First-principles data

r2SCAN+rVV10 predicts that BaRhPb in Pnma has a volume of 26.2 Å³/atom.
G0W0 from r2SCAN predicts that fluorite-type nickel disilicide has a lifetime of electrons at 2 eV by G0W0 of 10.6 fs, an inelastic mean free path of electrons at 2 eV by G0W0 of 8.9 nm, an inelastic mean free path of electrons at 5 eV by G0W0 of 4.1 nm, a lifetime of holes at 2 eV by G0W0 of 13.1 fs and an inelastic mean free path of holes at 2 eV by G0W0 of 8.99 nm.
r2SCAN+rVV10 gives Ga4TeSe3 in P63mc a static permittivity of 9.5.
DFT (r2SCAN) gives the (012) surface of HfZr2C2 in Fddd a surface energy of 2.24 J/m2.
a photodiode's simulation (drift-diffusion, with HSE06's gap and AMSET on r2SCAN's bands) gives BaCuScS3 in Cmcm a photodiode bandwidth of 1.40 GHz, a bandwidth-efficiency product of 1.40 GHz, a saturation current density of 133.9 A/cm² and a quantum efficiency at 248 nm of 100 %.
DFT (r2SCAN) gives CsAlF4 (cesium tetrafluoroaluminate) in P-62m a bulk modulus of 39 GPa.
r2SCAN+rVV10 predicts that BiFeO in P2/c has a mean ε2 of the transitions between bands from 800 to 2500 nm of 43.5, a mean absorption of a small sphere in water from 700 to 1350 nm of 2.8 μm² per μm³ and a mean absorption of a small sphere in water from 400 to 700 nm of 20.6 μm² per μm³.
DFT (r2SCAN) predicts that alpha-Bi2O3 in P21/c has a bulk modulus of 54 GPa. In the lab, it shows a bulk modulus of 85.4 GPa (alpha, monoclinic, powder, 300 K, high-pressure synchrotron XRD).
hybrid DFT (HSE06) gives NdBiTe in P4/nmm (remark: 4f levels left out) a computed band gap of 0.00 eV.
HSE06+D3 predicts that LiInTe2 (lithium indium telluride) in I-42d has a computed least direct gap of 2.47 eV, a computed band gap with spin-orbit coupling of 2.16 eV, a density of 5.08 g/cm³ and an energy above competing phases of -23 meV/atom. Measurements on LiInTe2 (I-42d) find a band gap of 1.46 eV (chalcopyrite), a band gap of 1.5 eV (tetragonal, direct) and a density of 4.87 g/cm³ (tetragonal).
r2SCAN+rVV10 predicts that Ag2CdSiTe3Se in P1 has a Debye mean of the sound speeds of 1.70 km/s, a highest sound speed in any direction of 3.53 km/s, a lowest sound speed in any direction of 1.13 km/s, an acoustic impedance of a polycrystal of 18.7 MRayl and a least lattice thermal conductivity at 300 K by Cahill's model of 0.36 W/(m K).
DFT (r2SCAN) gives La3CoZn(20-1) surface in C2/m (no spin) a surface energy of 0.80 J/m2.
AMSET without the carriers' screening of phonons (r2SCAN's bands fitted to HSE06's, with spin-orbit coupling) predicts that NaAs in P2_12_12_1 has a share of polar phonons in the pure crystal's scattering of holes at 600 K of 98 %, a ratio of the best axis's peak power factor with holes at 600 K by AMSET to the worst axis's at that doping of 1.6, a peak power factor with holes at 600 K by AMSET along the best axis of 4.3 μW/(cm K²), a conductivity with 10¹⁹ holes per cm³ at 600 K by AMSET of 9 S/cm and a mobility with 10¹⁹ holes per cm³ at 600 K by AMSET of 5 cm²/(V s).
DFT (r2SCAN) predicts that RbAlP in P6_3/mmc has a net moment of 0.00 μB/atom.
DFT (r2SCAN) predicts that Sc4Rh7Ge6 in Im-3m has a plasma energy in r2SCAN of 2.89 eV, a resistivity at 300 K of a square wire 8 nm wide in r2SCAN of 64.9 μΩ cm, a phonon-limited resistivity at 77 K by Ziman's formula in r2SCAN of 5.95 μΩ cm, a Drude lifetime of the electrons at 300 K in r2SCAN of 13.8 fs, a rise of the phonon-limited resistivity with temperature at 300 K in r2SCAN of 0.368 % per K and a ratio of the highest to the lowest resistivity by direction in r2SCAN of 1.00.
r2SCAN, with independent particles gives Heusler Ni2ZrIn in Fm-3m (gap: HSE06, wavelength: 365, period: 100, width: 30, height: 200) a film's refractive index n at 365 nm of 3.24 and a film's extinction coefficient k at 365 nm of 2.26.
G0W0 from r2SCAN gives Pt2AgGa in P4/mmm a lifetime of electrons at 2 eV by G0W0 of 15.4 fs, an inelastic mean free path of electrons at 2 eV by G0W0 of 16.2 nm, an inelastic mean free path of electrons at 5 eV by G0W0 of 3.8 nm, a lifetime of holes at 2 eV by G0W0 of 14.1 fs and an inelastic mean free path of holes at 2 eV by G0W0 of 4.38 nm.
DFT (r2SCAN) gives Sr3CrN3 in P6_3/m a net moment of 0.00 μB/atom.
DFT (r2SCAN) predicts that Mg3SeS2 in Cc has an electronic permittivity by r2SCAN of 3.93.
r2SCANh gives ordered Ba0.25Sr0.75TiO3 in I4mm an energy of formation of -3.46 eV/atom.
DFT (r2SCAN) predicts that MoNi3 in Pmmn has a volume of 11.5 Å³/atom. Experiment gives MoNi3 (Pmmn) a volume of 11.90 Å³/atom (diffraction).
DFT (r2SCAN) predicts that HoNi2B in P6_422 has a phonon-limited resistivity at 300 K along the best direction in r2SCAN of 39.81 μΩ cm.
hybrid DFT (HSE06) predicts that kotoite (magnesium orthoborate) has a computed band gap of 7.27 eV.
isotropic Eliashberg theory in r2SCAN gives Nd2BC in C2/m a superconducting temperature by isotropic Eliashberg theory of 0.7 K.
G0W0 from PBEsol gives WZnAl2 in I4/mmm (start: PBEsol) a lifetime of electrons at 2 eV by G0W0 from PBEsol of 15.07 fs, an inelastic mean free path of electrons at 2 eV by G0W0 from PBEsol of 6.9 nm, a lifetime of holes at 2 eV by G0W0 from PBEsol of 12.0 fs, an inelastic mean free path of holes at 2 eV by G0W0 from PBEsol of 4.4 nm and an inelastic mean free path of electrons at 5 eV by G0W0 from PBEsol of 1.8 nm.
hybrid DFT (HSE06) gives wurtzite AlN in P63mc a computed least direct gap of 5.63 eV. Measurements on it find a band gap of 6.2 eV (wurtzite, 300 K, direct).
DFT (r2SCAN) predicts that Mg2Ga2Se2S3 in P-3m1 has a net moment of 0.00 μB/atom.
strained cells' stresses (r2SCAN) predicts that zinc blende magnesium telluride has a longitudinal modulus, as AMSET was given it of 56 GPa.
at 0 K, r2SCAN+rVV10 gives Zn3MoN4 in Pmn2_1 a largest clamped Pockels coefficient r of 1.92 pm/V, a largest clamped n³r of 37.3 pm/V and a clamped n³r over the permittivity along the field in the best direction of 2.76 pm/V.
DFT (r2SCAN) predicts that LuInO3 in R-3 has a computed least direct gap of 3.36 eV.
G0W0 from r2SCAN predicts that Ta4Ru in I4/m has a lifetime of electrons at 2 eV by G0W0 of 9.0 fs, an inelastic mean free path of electrons at 2 eV by G0W0 of 3.24 nm, an inelastic mean free path of electrons at 5 eV by G0W0 of 0.6 nm, a lifetime of holes at 2 eV by G0W0 of 6.1 fs and an inelastic mean free path of holes at 2 eV by G0W0 of 1.8 nm.
HSE06 without spin-orbit coupling, averaged at 300 K, over all directions predicts that BiSe2 in C2/m (carriers: holes) has a mean hole mass in HSE06 without spin-orbit coupling of 0.29 mₑ.